orthorhombic MgSiN2 (Pna21), Ca substituting for Mg, 1 in 8
functional: PBEsol
calculated widest gap near the Fermi level: 3.882 eV
calculated gap between filled and empty levels: 3.882 eV
experiment: undoped MgSiN2 (wurtzite-type superstructure, orthorhombic, Pna21): band gap 5.6 eV (powder, X-ray absorption and emission spectroscopy)

Ra2ScCuO4 (P4/mmm, tetragonal)
functional: DSH
calculated widest gap near the Fermi level: 4.888 eV
calculated gap between filled and empty levels: 4.888 eV

GeNO2 (Pm, monoclinic), neutral O vacancy (V_O) (site 3 of 4), 32-atom simulation cell
functional: r2SCAN+rVV10
calculated widest gap near the Fermi level: 2.999 eV
calculated gap between filled and empty levels: 2.999 eV

Hg3Zn5S8 (Pm), neutral Hg-on-Zn antisite (site 2 of 5), 32-atom cell
functional: EV93
calculated widest gap near the Fermi level: 1.300 eV
calculated gap between filled and empty levels: 1.300 eV

MgAl2Se4 (I-4), neutral Al-on-Mg antisite, 56-atom cell
functional: HSE06
calculated widest gap near the Fermi level: 3.404 eV
calculated gap between filled and empty levels: 0.000 eV

TiSn2S2Se4 (P-3m1), Cl substituting for Se (next to 3 Ti), 1 in 16
functional: HSE06+D3(BJ)
remark: doubtful: the moment doesn't fit the electron count, so bands are partly filled on this k-mesh
calculated widest gap near the Fermi level: 0.705 eV
calculated gap between filled and empty levels: 0.000 eV
net spin moment of the cell: 0.500 μB
largest spin moment on one atom: 0.167 μB

K2NaSbCl6 (R3, rhombohedral), Cs dopant on a K site (Cs_K) (site 2 of 2), site fraction 1/8
functional: r2SCAN0
calculated widest gap near the Fermi level: 5.034 eV
calculated gap between filled and empty levels: 5.034 eV

Sn4S3Se4Te (Pm), neutral S vacancy (site 1 of 3), 24-atom cell
functional: HISS+SOC
calculated widest gap near the Fermi level: 0.343 eV
calculated gap between filled and empty levels: 0.343 eV